rock-salt ZrN (Fm-3m) by r2SCAN+rVV10 -> density of states within about 0.4 eV of the Fermi energy 0.317 states/eV per atom
HgSr (Pm-3m, #221) by DFT (PBEsol) -> density of states within about 0.4 eV of the Fermi energy 0.657 states/eV per atom, isotropic shear modulus μ (Hill approximation) 17.10 GPa, Young's modulus E in the Hill approximation 43.85 GPa, elastic stiffness c11 50.93 GPa, elastic stiffness c12 24.96 GPa, elastic stiffness c44 20.55 GPa
B2 AuMg (Pm-3m, #221) by vdW-DF-C09 -> density of states within about 0.4 eV of the Fermi energy 0.276 states/eV per atom
bcc metallic lithium, bcc starting configuration by DFT (PBEsol) -> density of states within about 0.4 eV of the Fermi energy 0.483 states/eV per atom, isotropic shear modulus μ (Hill approximation) 4.18 GPa, Young's modulus E in the Hill approximation 11.36 GPa, elastic stiffness c11 14.50 GPa, elastic stiffness c12 13.05 GPa, elastic stiffness c44 10.71 GPa [experimental value: shear modulus = 4.3 GPa (bcc), Young's modulus = 11.47 GPa, C11 = 13.5 GPa (bcc, 298 K), C12 = 11.44 GPa (bcc, single crystal, 298 K), C44 = 10.8 GPa (bcc, 78 K)]
Be7Hf (P-6m2, #187) by DFT (r2SCAN) -> density of states within about 0.4 eV of the Fermi energy 0.447 states/eV per atom
Ir3Cu (Pm-3m, #221) by DFT (PBEsol) -> density of states within about 0.4 eV of the Fermi energy 1.371 states/eV per atom, isotropic shear modulus μ (Hill approximation) 127.3 GPa, Young's modulus E in the Hill approximation 337.3 GPa, maximum zone-centre vibrational frequency of the computational cell 212.6 cm^-1, mixing energy relative to Ir and Cu in the Fm-3m structure 232.7 meV per atom, Poisson's ratio νH in the Hill approximation 0.325
AlB2-type tantalum diboride (P6/mmm, #191) by WC (remark: doubtful) -> density of states within about 0.4 eV of the Fermi energy 0.308 states/eV per atom
Nb6InSn (Pm-3) by DFT (r2SCAN) -> density of states within about 0.4 eV of the Fermi energy 1.189 states/eV per atom
PbSc3Se4 (Pm-3m, #221) by revPBE -> density of states within about 0.4 eV of the Fermi energy 0.615 states/eV per atom
InCdMg6 (P-6m2, #187) by WC -> density of states within about 0.4 eV of the Fermi energy 0.383 states/eV per atom
L12 titanium trialuminide by DFT (PBEsol) -> density of states within about 0.4 eV of the Fermi energy 0.538 states/eV per atom, isotropic shear modulus μ (Hill approximation) 74.92 GPa, Young's modulus E in the Hill approximation 183.8 GPa, maximum zone-centre vibrational frequency of the computational cell 353.1 cm^-1, Poisson's ratio νH in the Hill approximation 0.227, longitudinal sound velocity vl (polycrystalline) 7.813 km s⁻¹ [experimental value: TiAl3 (tI8, I4/mmm): shear modulus = 93 GPa (polycrystal, average of single-crystal constants); TiAl3 (I4/mmm): Young's modulus = 215 GPa, Poisson's ratio = 0.196 (ultrasonic pulse echo)]
ordered Hf0.75Ti0.25C (Pm-3m, #221) by DFT (PBEsol) -> density of states within about 0.4 eV of the Fermi energy 0.155 states/eV per atom, isotropic shear modulus μ (Hill approximation) 190.0 GPa, Young's modulus E in the Hill approximation 456.4 GPa, maximum zone-centre vibrational frequency of the computational cell 607.1 cm^-1, energy of mixing ΔE_mix (reference states: TiC and HfC, both in space group Fm-3m) 46.35 meV per atom, Poisson's ratio νH in the Hill approximation 0.201
bcc wolfram by AM05 -> density of states within about 0.4 eV of the Fermi energy 0.491 states/eV per atom
Mg2NiAgSb2 (P-4m2) by DFT (PBEsol) -> density of states within about 0.4 eV of the Fermi energy 0.286 states/eV per atom, isotropic shear modulus μ (Hill approximation) 38.47 GPa, Young's modulus E in the Hill approximation 99.08 GPa, maximum zone-centre vibrational frequency of the computational cell 245.2 cm^-1, Poisson's ratio νH in the Hill approximation 0.288, longitudinal sound velocity vl (polycrystalline) 4.535 km s⁻¹
ordered ScSe0.75S0.25 (Pm-3m, #221) by SCAN -> density of states within about 0.4 eV of the Fermi energy 0.533 states/eV per atom
AgLi3 (Pm-3m, #221) by DFT (PBEsol) -> density of states within about 0.4 eV of the Fermi energy 0.389 states/eV per atom, isotropic shear modulus μ (Hill approximation) 12.46 GPa, Young's modulus E in the Hill approximation 32.51 GPa, maximum zone-centre vibrational frequency of the computational cell 397.3 cm^-1, Poisson's ratio νH in the Hill approximation 0.304, longitudinal sound velocity vl (polycrystalline) 3.664 km s⁻¹